Crystal; Symmetry; System; Theory; Remark; Result; experimental value
Cr5Cu; Cmmm, orthorhombic; -; GGA-PBEsol; without LO-TO splitting; highest optical phonon frequency at Γ 349 1/cm; -
SrScSb; P4/nmm, tetragonal; -; GGA-PBEsol; -; "(ρλ)_ab 24.05 10⁻¹⁶ Ω m²; (ρλ)_c 32.55 10⁻¹⁶ Ω m²; Poisson's ratio (Hill) 0.240; longitudinal sound speed in the polycrystalline material 4.027 km s⁻¹; transverse elastic wave velocity in the polycrystal 2.354 km s⁻¹; θD from the mean sound velocity 252.7 K"; -
TaTiSi; P-62m, hexagonal; -; GGA-PBEsol; -; "DOS within ~0.2 eV of EF 0.839 states/eV per atom; polycrystalline shear modulus in the Voigt-Reuss-Hill approximation 99.26 GPa; isotropic Young's modulus in the Voigt–Reuss–Hill (VRH) scheme 253.8 GPa; elastic constant C11 317.9 GPa; elastic constant C12 120.8 GPa; elastic constant C13 143.6 GPa"; -
TiNbNi8Ga2; P-1, triclinic; -; r²SCAN+rVV10; -; calculated E_gap 0.00 eV; -
Ni2C; Pnnm; -; HISS; -; DOS within ~0.2 eV of EF 0.146 states/eV per atom; -
KTlI2; R3m, rhombohedral; on the lattice of RbTlI2; WC; -; calculated direct gap Eg,dir 2.801 eV; -
LaPdGa; P-6m2, hexagonal; -; GGA-PBEsol; -; "directionally averaged resistivity–mean free path product 11.49 10⁻¹⁶ Ω m²; (ρλ)_ab 11.37 10⁻¹⁶ Ω m²; (ρλ)_c 11.76 10⁻¹⁶ Ω m²; Poisson's ratio (Hill) 0.408; longitudinal sound speed in the polycrystalline material 3.550 km s⁻¹; transverse elastic wave velocity in the polycrystal 1.397 km s⁻¹"; -
Hf4RhIn; P4/mmm, tetragonal; +2.4% biaxial strain in the (001) plane; GGA-PBEsol; doubtful; elastic strain energy 7.322 meV atom⁻¹; -
In4AlN4Sb; R3m; -; rev-vdW-DF2; -; atomic volume 18.2 A^3/atom; -
Be2GeTiP4; I-4; -; GGA-PBEsol; -; "polycrystalline shear modulus in the Voigt-Reuss-Hill approximation 25.35 GPa; isotropic Young's modulus in the Voigt–Reuss–Hill (VRH) scheme 69.21 GPa; elastic constant C11 111.7 GPa; elastic constant C12 71.16 GPa; elastic constant C13 70.54 GPa"; -
ZnInGaTe2S2; P1, triclinic; -; r²SCAN+D3(BJ); -; excess enthalpy over a mechanical mixture of I-4 ZnInGaTe4 and I-4 ZnInGaS4 24.88 meV atom⁻¹; -
Pb2Ge3S2Se3; R3m; at 0.5 GPa; GGA-PBEsol; -; min. optical phonon freq. at Γ (imag. as negative) -58.39 1/cm; -
AuSn2; Pnnm, orthorhombic; +3% biaxial strain in the (010) plane; PET-OMat-S (machine-learned potential); doubtful: it relaxed to a cell whose proportions differ from the given one's by over 8%; atomic volume 27.2 A^3/atom; unstrained AuSn2 (Pbca): volume = 23.72 Å³/atom (diffraction)
Mo2Ru3Ni; P3m1, trigonal; +0.75% shear strain between [11-20] and [1-100]; PET-OMat-S (machine-learned potential); -; "elastic strain energy 0.185 meV atom⁻¹; tangential stress 0.587 GPa"; -
Mg2Cd3SeTe4; R3m, rhombohedral; -; r²SCAN+rVV10; -; formation energy per atom -0.76 eV/atom; -
Ba3Zn3SbAs2H3; R3, rhombohedral; -; HSEsol; -; calculated E_gap 1.76 eV; -
Pt2AuCu3; P4/mmm, tetragonal; -; HSE; -; DOS within ~0.2 eV of EF 0.207 states/eV per atom; -
BeZnSe2; P-4m2, tetragonal; +1% uniaxial strain along [001]; r²SCAN; -; "elastic strain energy 0.440 meV atom⁻¹; σ_uniaxial (tensile > 0) 0.754 GPa"; -
PtCuAgZn; P4mm; -; HSE; -; "DOS within ~0.2 eV of EF 0.223 states/eV per atom; mean magnitude of the group velocity on the Fermi surface 11.61 10⁵ m/s; polycrystalline shear modulus in the Voigt-Reuss-Hill approximation 45.11 GPa; isotropic Young's modulus in the Voigt–Reuss–Hill (VRH) scheme 121.2 GPa; elastic constant C11 196.4 GPa; elastic constant C12 83.94 GPa"; -
CaBi2ZrO6; R3; at 4.5 GPa; r²SCAN; -; "min. optical phonon freq. at Γ (imag. as negative) 80.01 1/cm; average high-frequency dielectric constant 5.308; directionally averaged long-wavelength refractive index 2.304; birefringence (ne − no) -0.077"; -
NaLa2CsTe4; P2/m, monoclinic; -; B3LYP; -; min. optical phonon freq. at Γ (imag. as negative) -48.00 1/cm; -
B2 RhAl; Pm-3m, cubic; -1% biaxial strain in the (111) plane; PET-OMat-S (machine-learned potential); -; min. optical phonon freq. at Γ (imag. as negative) 263.6 1/cm; -
CdPtAgAu5; Immm; -; HSE; -; atomic volume 17.4 A^3/atom; -
TaAgNiCu; I-4m2, tetragonal; -; PBEsol+DMFT; -; calculated E_gap 0.00 eV; -